We ran PBEsol on cubic perovskite cesium magnesium fluoride (+0.8% biaxial strain in the (001) plane) and found that its ΔE vs. the undeformed cell is 0.384 meV per atom and its mean in-plane stress σ∥ (positive = tensile) is 0.870 GPa.
We ran PBE on Ti2W5 in Fmmm and found that its N(E) within ~0.2 eV of EF is 0.836 states/eV per atom.
We ran PBE+D3(BJ) on WSSe in P3m1 (+1.6% biaxial strain in the (0001) plane) and found that its a is 3.264 Å, its c is 24.76 Å, its density is 8.570 g/cm³, its mean distance to the closest neighbouring atom is 2.472 Å, its minimum first-shell distance around S is 2.423 Å and its largest S–ligand distance in the first coordination shell is 2.433 Å.
We ran MEAM (force field) on aluminum nitride (AlN) in Fm-3m (-4.5% biaxial strain in the (110) plane, other dimensions held) and found that its frequency of the lowest Γ-point optical mode (negative values denote imaginary frequencies) is 508.1 cm^-1.
When Li2FeO3 in C2/m (-1% biaxial strain in the (001) plane) is calculated with PET-OMat-S (machine-learned potential), the ΔE vs. the undeformed cell is 1.511 meV per atom and the mean in-plane stress σ∥ (positive = tensile) is -2.788 GPa.
When La2BAlO6 in P4/mmm is calculated with PBEsol (remark: doubtful), the hole effective mass (harmonic mean over directions) is 0.943 m₀.
We ran optB88-vdW on wurtzite cadmium telluride in P6_3mc and found that its calculated VBM–CBM gap is 0.47 eV. In the lab, CdTe (wurtzite, P63mc) shows a band gap of 1.53 eV (nanostructure, micro-photoluminescence).
We ran rev-vdW-DF2 on 4H-SiC in P63mc and found that its ΔE relative to R3m is -555.6 meV per atom.